Within GLLB-SC, Al<sub>3</sub>AuO<sub>6</sub> (#2) (P = 2 GPa) is found to have a calculated minimum vertical band gap of 3.089 eV.
Within GW (G0W0@HSE06), PtSeO<sub>4</sub> (#63) (P = 7.5 GPa) is found to have a calculated minimum vertical band gap of 2.223 eV.
When Nb2O5 (orthorhombic T-phase, Pbam) is measured, the band gap is 3.42 eV (powder, UV-vis spectroscopy). Nb<sub>2</sub>O<sub>5</sub> (#62) was studied in LC-ωPBE, where its calculated minimum vertical band gap equals 9.949 eV and its median of the energy distribution of optical transitions equals 14.80 eV.
Within vdW-DF-C09, NaAgCrO<sub>4</sub> (#82) is found to have a calculated minimum vertical band gap of 1.961 eV.
As measured, unstrained Ba2YNbO6 (Fm-3m) has a band gap of 3.8 eV (powder, diffuse reflectance). Within HSE06@PBE, Ba2YNbO6 (Fm-3m) (+2.4% biaxial strain in the (001) plane, other dimensions held) is found to have a calculated minimum vertical band gap of 4.721 eV.
Within vdW-DF-cx, C<sub>18</sub>H<sub>16</sub>N<sub>2</sub>O<sub>4</sub> (#2) (-3% (100) biaxial strain) is found to have a calculated minimum vertical band gap of 2.641 eV.
Within evGW@r2SCAN, C<sub>20</sub>H<sub>24</sub>N<sub>4</sub>O<sub>10</sub> (#2) is found to have a calculated minimum vertical band gap of 5.124 eV.
BaZn<sub>2</sub>As<sub>2</sub> (#164) (+1% (0001) biaxial strain) was studied in TPSSh, where its calculated minimum vertical band gap equals 0.823 eV and its median of the energy distribution of optical transitions equals 3.886 eV.
CsHP<sub>2</sub>MoO<sub>9</sub> (#14) was studied in WC, where its calculated minimum vertical band gap equals 3.230 eV.
NiPt<sub>3</sub>O<sub>8</sub> (#164) was studied in B3PW91, where its calculated minimum vertical band gap equals 2.416 eV.
Within r2SCANh, PdS<sub>2</sub>O<sub>5</sub> (#15) (+1.2% (010) biaxial strain) is found to have a calculated minimum vertical band gap of 2.006 eV.
Within GW (G0W0@HSE06), CoCl3 (R-3) is found to have a calculated minimum vertical band gap of 4.669 eV and a median of the energy distribution of optical transitions of 8.491 eV.
Li<sub>2</sub>BaSiSTeSe<sub>2</sub> (#8) was studied in TASK, where its calculated minimum vertical band gap equals 2.947 eV.
Sn<sub>2</sub>PtS<sub>3</sub>Se<sub>3</sub> (#156) (P = 4.5 GPa) was studied in HSE06+D3, where its calculated minimum vertical band gap equals 1.882 eV.
RbLiSiF<sub>6</sub> (#149) was studied in HSE06, where its calculated minimum vertical band gap equals 9.352 eV.
C4H5N3O2 (P1) was studied in HSE12, where its calculated minimum vertical band gap equals 3.589 eV.
Within DSH, K2NiF4-type Ca<sub>2</sub>SiO<sub>4</sub> is found to have a calculated minimum vertical band gap of 8.604 eV.
Au<sub>2</sub>ZnSiS<sub>4</sub> (#82) was studied in HSE06, where its calculated minimum vertical band gap equals 1.629 eV.
Within rVV10, In2PbCl2Br2 (C2/m) (-2.4% biaxial strain in the (001) plane) is found to have a calculated minimum vertical band gap of 1.802 eV.
Mg<sub>2</sub>NaAlTe<sub>4</sub> (#121) was studied in vdW-DF3-opt2, where its calculated minimum vertical band gap equals 2.140 eV.
Within HSE06+D3, C16H10ZnN4O2 (P-1) is found to have a calculated minimum vertical band gap of 3.501 eV and a direction-averaged hole mass m<sub>h</sub> (harmonic mean) of 2.592 mₑ.
Within HSE06+D3, C7H5NO5 (P-1) (+0.75% biaxial strain in the (001) plane) is found to have a calculated minimum vertical band gap of 3.660 eV.
Within r2SCAN+rVV10, HfPt<sub>2</sub>Se<sub>6</sub> (#12) is found to have a calculated minimum vertical band gap of 1.083 eV.
CaNb<sub>2</sub>O<sub>6</sub> (#123) was studied in MN15, where its calculated minimum vertical band gap equals 5.324 eV.